Compound, Symmetry, Method, Calculated electronic band gap [eV], observed
Sc2GeSe, "I41/amd, tetragonal", HSE06 hybrid DFT, 0.00, -
Rb3ZnH5, "I4/mcm, tetragonal", HSE06 hybrid DFT, 4.32, -
Rb2PtAs2, "Cmcm, orthorhombic", r2SCAN meta-GGA, 0.72, -
alpha′-Ga2S3, "Cc, monoclinic", HSE06 hybrid DFT, 2.93, "optical gap = 3.44 eV (α, monoclinic)"
BiIn3Te2, "I4/mmm, tetragonal", HSE06 with spin-orbit coupling, 0.00, -
ZrWO4, "P-1, triclinic", HSE06 hybrid DFT, 1.52, -
K2Ti2O5, "C2/m, monoclinic", an optimally tuned hybrid, 6.05, -
YF3, "Pm-3m, cubic", HSE06 hybrid DFT, 9.28, -
TaRhSn, F-43m, evGW0, 1.37, -
Te2Se, "P63mc, hexagonal", HSE06 with spin-orbit coupling, 0.00, -
RaSbO2Cl, "Cmcm, orthorhombic", HSE06 hybrid DFT, 3.81, -
Ga2SiTe, "I-42d, tetragonal", evGW0, 1.66, -
Ca2CdP2, "Cmc21, orthorhombic", HSE06 hybrid DFT, 2.01, "optical gap = 1.98 eV (at an unstated temperature, by optical measurements)"
P, "C2/m, monoclinic", r2SCAN+D4, 2.90, P (black phosphorus): band gap = 0.3 eV (multilayer)
C2H6S2, P21/c, evGW0, 6.65, -
V9O22, P21/m, HSE06 hybrid DFT, 0.00, -